Computed values

formula & space group & case & expt. & functional & volume [Å³ per atom] \\
\hline
AgTaNbMo$_{3}$ & Cmm2 & - & - & PET-MAD-S 1.6 (machine-learned potential) & 17 \\
Ta$_{2}$ZnAl & I4/mmm & - & - & DFT-PBEsol & 16 \\
PbSn4S5 & R-3m & - & - & DFT-PBEsol & 24 \\
Mg$_{2}$HgN$_{2}$ & I4/mmm & - & - & PET-OMat-S (machine-learned potential) & 13 \\
InRhPdZn & F-43m & - & - & DFT-r2SCAN & 15 \\
SnSiO$_{4}$ & Cmmm & - & - & rigid-ion Morse (force field) & 10 \\
W$_{4}$Mo$_{2}$C$_{3}$Si$_{3}$ & P3m1 & - & - & DFT-r2SCAN & 12 \\
paraguanajuatite (Bi$_{2}$Se$_{3}$) & - & +2.4% axial strain in the [11$\bar{2}$0] direction & unstrained Bi2Se3 (R-3m): volume = 28.38 Å³/atom (diffraction) & r2SCAN+D3(BJ) & 29 \\
L12 NbCo$_{3}$ & Pm$\bar{3}$m & - & - & MACE-MPA-0 (machine-learned potential) & 12 \\
SrCaPtAu & C2 & - & - & AM05 & 25 \\
Ga$_{2}$AlN$_{2}$P & Imm2 & - & - & DFT-HSE06 & 14 \\
Sc6TaNbO2 & Fm-3m & - & - & SevenNet-0 (machine-learned potential) & 18 \\
α-Ti & P63/mmc & +1.5% biaxial strain in the (10-10) plane & unstrained Ti (P63/mmc): volume = 17.66 Å³/atom (diffraction) & DFT-PBEsol & 17 \\
NaCl-type TlI & - & - & TlI (Pm-3m): volume = 36.99 Å³/atom (diffraction) & DFT-HSE06 & 45 \\
Zr$_{2}$VC$_{3}$ & P4/mmm & - & - & r2SCAN+SOC & 12 \\
SrZnHgAl2 & Cmcm & - & - & MS-B86bl & 22 \\
ScGaAl$_{2}$N$_{4}$ & P$\bar{4}$2m & - & - & DFT-PBEsol & 12 \\
Ag$_{2}$HgO$_{4}$ & I4$_{1}$/a & - & - & DFT-PBEsol & 13 \\
BiSeBr & P6$_{3}$mc & (0001) plane strained biaxially by +2.25% & - & PET-MAD-S 1.6+D3(BJ) (machine-learned potential) & 32 \\
Ga$_{2}$Si$_{2}$O$_{7}$ & C2/m & - & - & optB88-vdW & 11 \\
HfTi$_{2}$N$_{2}$ & Immm & under 7.5 GPa & - & HISS & 12 \\
LiRh & P$\bar{6}$m2 & - & - & HISS & 13 \\
Pb2Zn2SeSTe2 & Pm, no. 6 & - & - & DFT-r2SCAN & 29 \\
Sc3Pd2Mg3Si & P-62m & - & - & DFT (LDA) & 18 \\